DFT results

At the rev-vdW-DF2 level, skippenite (Bi$_2$Se$_2$Te) shows a lowest q = 0 optical phonon frequency ν$_{opt}$ (minus sign if imaginary) of 42.85 cm^-1, a Tr(κ$_L$)/3 at room temperature of 1.775 W m⁻¹ K⁻¹, a 300 K lattice thermal conductivity (LTC) transverse to the c axis of 2.183 W m⁻¹ K⁻¹, a lattice thermal conductivity parallel to c (300 K) of 0.959 W m⁻¹ K⁻¹ and a κ$_l$,avg (300 K, no isotope scattering) of 1.784 W m⁻¹ K⁻¹. Measurements on it find a thermal conductivity of 1.45 W/(m K) (n-type), a thermal conductivity of 1.45 W/(m K) (n-type, conductivity 8.3e4 S/m) and a thermal conductivity of 1.45 W/(m K) (total, n-type). According to r²SCAN, beta-gallium(III) selenide has a shortest Se nearest-neighbour distance of 2.336 Å and a first-shell Se bond distance (max.) of 2.470 Å. At the PBEsol level, Ga$_3$AlSbAs$_3$ in Pmm2, No. 25 shows a ΔH$_f$ of -0.26 eV atom⁻¹. At the r²SCAN level, Cs$_5$CuSb$_2$ in R$\bar{3}$m, No. 166 shows a CBM effective mass of 0.23 m_e. At the HSE06 level, chalcopyrite AgGaSe2 in I-42d shows a cell volume per atom of 25.1 Å3/atom. As measured, it has a volume of 24.26 Å³/atom (diffraction). At the HSE06 level, AgAuCdGeTe4 in I-4 shows a CBM effective mass of 0.04 m_e. At the MS2 level, Ti$_3$Ru$_3$GeSi$_2$ in P$\bar{6}$2m, No. 189 (remark: doubtful: it includes the strain energy of another functional's geometry) shows a ΔH$_f$ of -0.72 eV atom⁻¹. At the r²SCAN level, Cs2TeCl4I2 in I4/mmm (at 4.5 GPa) (remark: without LO-TO splitting) shows a highest-frequency Γ mode without LO–TO splitting of 288 cm^-1. According to PBEsol, NiAs-type SnCu (+3% shear strain between [0001] and [11-20]) (remark: without LO-TO splitting) has a highest-frequency Γ mode without LO–TO splitting of 236 cm^-1. At the PET-OMAD-S (machine-learned potential) level, Zn$_2$Al in C2/m, No. 12 (remark: doubtful: it relaxed to a cell whose proportions differ from the given one's by over 8%; without LO-TO splitting) shows a highest-frequency Γ mode without LO–TO splitting of 308 cm^-1. According to HSE06, Sr$_2$SeTe in R$\bar{3}$m, No. 166 has a computed electronic band gap of 2.56 eV. According to r²SCAN, Ir$_4$CuPd$_5$ in P2/m, No. 10 has a density of 15.84 g/cm3, an average distance from each atom to its closest neighbor of 2.683 Å, a cell parameter a of 4.723 Å, a b lattice parameter of 2.737 Å, a lattice parameter c of 11.17 Å and a β (conventional cell) of 97.94 degrees. At the r²SCAN level, W$_2$Mo$_2$Al$_3$Pt in Cmm2, No. 35 (on the lattice of W2Mo2Ir3Pt) shows a N(E) within ~0.2 eV of E$_F$ of 0.526 states/eV per atom. According to PET-MAD-S 1.6 (machine-learned potential), Tl$_2$H$_2$I$_3$Br in Fmm2, No. 42 (+1% biaxial strain in the (001) plane, other dimensions held) has a lowest q = 0 optical phonon frequency ν$_{opt}$ (minus sign if imaginary) of 16.77 cm^-1. At the PBEsol level, Sc5AgS8 in F-43m shows an elastic stiffness constant C$_{44}$ of 27.07 GPa, a ν (Hill average) of 0.379, a speed of sound (longitudinal, polycrystalline) of 5.692 km s⁻¹, a polycrystalline transverse sound velocity of 2.515 km s⁻¹ and a θ$_D$ from the mean sound velocity of 304.7 K. At the r²SCAN level, KTl2InF4 in Pm shows a mean interatomic distance between thallium and its 4 nearest neighbouring atoms of 2.583 Å and a mean interatomic distance between indium and its 4 nearest neighbouring atoms of 2.394 Å. At the PBEsol level, Cu$_3$VS$_2$Te$_2$ in Cmm2, No. 35 shows a ΔH$_f$ of -0.42 eV atom⁻¹. At the PET-OMat-S (machine-learned potential) level, Fe$_2$AlGe in P4/mmm, No. 123 shows a Voigt–Reuss–Hill shear modulus of 91.17 GPa, an isotropic Young's modulus in the Voigt–Reuss–Hill (VRH) scheme of 233.2 GPa, an elastic stiffness constant C$_{11}$ of 307.0 GPa, an elastic stiffness constant C$_{12}$ of 98.81 GPa, an elastic stiffness constant C$_{13}$ of 124.0 GPa and an elastic stiffness constant C$_{33}$ of 274.1 GPa. According to r²SCAN, Ti$_3$ZnGa$_3$Ge$_2$ in P$\bar{6}$2m, No. 189 (on the lattice of Sc3ZnGa3Ge2) has a computed electronic band gap of 0.00 eV. At the r2SCAN+SOC level, CsAgC$_2$ in P4/mmm, No. 123 shows a CBM effective mass of 0.49 m_e. According to r²SCAN, Pt3In2S2 in R-3m (on the lattice of Rh3In2S2) has a ρ$_{ab}$ (phonon-limited, 300 K) of 65.07 μΩ cm, a ρ$_c$ (phonon-limited, 300 K) of 68.43 μΩ cm, a λ$_{ep}$ of 0.375 and a mean free path of electrons at room temperature of 4.753 nm. According to LDA, Ca$_3$SnTe$_4$ in Pm$\bar{3}$m, No. 221 has a CBM effective mass of 0.08 m_e. According to N12, LiAgSc$_2$Se$_3$Te in P1, No. 1 has a CBM effective mass of 1.26 m_e. According to r²SCAN, Cu$_2$InGaSe$_2$Te$_2$ in C2, No. 5 (+3% biaxial strain in the (001) plane) has a cell parameter a of 8.631 Å, a b lattice parameter of 12.16 Å, a lattice parameter c of 5.961 Å, a density of 5.574 g/cm3, an average distance from each atom to its closest neighbor of 2.529 Å and a shortest Se nearest-neighbour distance of 2.448 Å.